{"compound": "ScRbS2", "space_group": "No. 166", "method": "HSE06", "lattice thermal conductivity κ_a at 300 K (Boltzmann transport, HSE06 hybrid functional) [W/(m·K)]": 5.19, "κ_L along b at 300 K (BTE, HSE06) [W/(m·K)]": 5.19, "lattice thermal conductivity along the c axis at 300 K (BTE, HSE06) [W/(m·K)]": 3.37, "thermal-conductivity-weighted median phonon mean free path at 300 K from HSE06 BTE calculations [nm]": 14.6, "directionally averaged lattice thermal conductivity κ_L of the isotopically pure crystal at 300 K from the HSE06 phonon BTE [W/(m·K)]": 4.61, "fraction of the scattering of heat-carrying phonons arising from four-phonon (4ph) processes in an HSE06 Boltzmann transport calculation at 300 K [%]": 8.7}
{"compound": "RaN4", "space_group": "No. 62", "method": "r²SCAN", "lowest plasma energy ħω_p over all polarisations [eV]": 1.59, "E_p,mid/E_p,max of the three principal plasma energies": 0.64, "fraction of incident solar radiation absorbed by a flat surface [%]": 44, "visible light transmission (VLT) at 10 nm film thickness [%]": 82, "−ε_1/ε_2 at 532 nm": 1.41, "optical reflectivity at a wavelength of 532 nm [%]": 52}
{"compound": "Ni2Sc3Si7", "space_group": "No. 65", "method": "PBEsol", "formation enthalpy [eV/atom]": -0.69}
{"compound": "Rh2Al4O9", "space_group": "No. 165", "system": "temperature: 300, mass of: Rh, mass: 69.7", "method": "Boltzmann equation in r²SCAN, with Rh's mass set to 69.7", "average lattice thermal conductivity at 300 K (BTE, r2SCAN) with the atomic mass of one element changed [W/(m·K)]": 28.23, "largest eigenvalue of κ_lat (r2SCAN, phonon BTE, T = 300 K, one element's mass altered) [W/(m·K)]": 28.30, "κ_lat along the lowest-conductivity axis (T = 300 K, BTE, r²SCAN, mass of one atomic species changed) [W/(m·K)]": 28.09, "ratio of κ_ph along the most conductive direction to that along the least conductive at 300 K with one element assigned a different mass (Boltzmann transport, r²SCAN meta-GGA)": 1.01, "mean phonon thermal conductivity of the isotopically pure crystal at 300 K from the Boltzmann transport equation in r2SCAN, with the mass of one element altered [W/(m·K)]": 28.47, "r²SCAN BTE mode-averaged phonon linewidth normalized by frequency at 300 K with mass substitution on one element [%]": 0.63}
{"compound": "LuYO2(O2)", "space_group": "Cm", "method": "r²SCAN", "formation enthalpy [eV/atom]": -3.21}
{"compound": "MoTe2", "space_group": "No. 166", "system": "temperature: 300", "method": "Boltzmann equation in r²SCAN+rVV10", "BTE-calculated mean phonon thermal conductivity κ_ph at 300 K using the r²SCAN functional [W/(m·K)]": 17.77, "lattice thermal conductivity along the least conductive direction at 300 K (BTE, r2SCAN) [W/(m·K)]": 1.20, "κ_ph anisotropy ratio (max/min, 300 K, r2SCAN-BTE)": 21.71, "mean phonon Γ/ω at 300 K (r2SCAN BTE) [%]": 0.40, "off-diagonal fraction κ_OD/κ_L at 300 K (BTE, r2SCAN) [%]": 0.16, "measured": "MoTe2 (P63/mmc): thermal conductivity 19 W/(m K) (single crystal, in the basal plane, 300 K, beam-offset TDTR)"}
{"compound": "Be2GeP2S", "space_group": "No. 119", "system": "temperature: 300", "method": "Boltzmann equation in PET-MAD, on a structure that the potential relaxed and DFT didn't", "coherence (tunnelling) conductivity normalised to total κ_L at 300 K (BTE, MLIP force constants) [%]": 0.12, "Γ_4ph/Γ_total of heat-carrying modes (300 K, BTE, ML potential) [%]": 4.6, "cutoff MFP giving half of the total lattice thermal conductivity at 300 K by the BTE with a machine-learned force field [nm]": 225.3, "phonon thermal conductivity along a at 300 K from the BTE with MLIP force constants [W/(m·K)]": 71.58, "phononic thermal conductivity κ_ph parallel to the crystallographic b axis at 300 K from the BTE with a machine learning potential (MLP) [W/(m·K)]": 71.58, "κ_L along c at 300 K (MLIP-BTE) [W/(m·K)]": 30.41}
{"compound": "RhBO3", "space_group": "Cmcm", "method": "a fit to the RPA's screening (on r²SCAN's bands)", "reciprocal screening length [Å⁻¹]": 1.46}
{"compound": "Fe2ErB2C", "space_group": "No. 139", "method": "r²SCAN", "formation enthalpy [eV/atom]": -0.39}
{"compound": "C15 Fe2Ti", "space_group": "No. 227", "method": "r²SCAN", "cell volume per atom [Å^3/atom]": 13.2, "measured": "Fe2Ti (P63/mmc): volume 12.89 Å³/atom (diffraction)"}
{"compound": "BePo", "space_group": "No. 186", "method": "r²SCAN", "modulus of rigidity (G) [GPa]": 34, "Young modulus [GPa]": 84}
{"compound": "TaON", "space_group": "No. 109", "method": "HSE06", "computed minimum direct band gap [eV]": 3.06, "measured": "TaON (C2/m): smallest direct gap 2.59 eV (powder, optical)"}
{"compound": "InP6N11", "space_group": "Cm", "method": "HSE06", "computed minimum direct band gap [eV]": 4.28, "density [g/cm3]": 3.86, "signed distance to the hull of all other phases (positive above) [meV atom⁻¹]": -24}
{"compound": "MgSnVO3F3", "space_group": "Pca21", "method": "r²SCAN", "remark": "the magnetic order is undecided", "maximum on-site magnetic moment [μB]": 1.48, "J_s [T]": 0.23, "lowest energy among non-FM spin configurations, referenced to FM [meV per magnetic atom]": 0.0}
{"compound": "SbTe4", "space_group": "P21/m", "system": "(101) surface", "method": "r²SCAN+rVV10", "specific surface energy [J/m²]": 0.29}
{"compound": "Zn2GeS4", "space_group": "No. 121", "method": "r²SCAN", "density [g/cm3]": 3.70, "signed distance to the hull of all other phases (positive above) [meV atom⁻¹]": 7, "crystal binding energy relative to isolated atoms [eV/atom]": 3.39}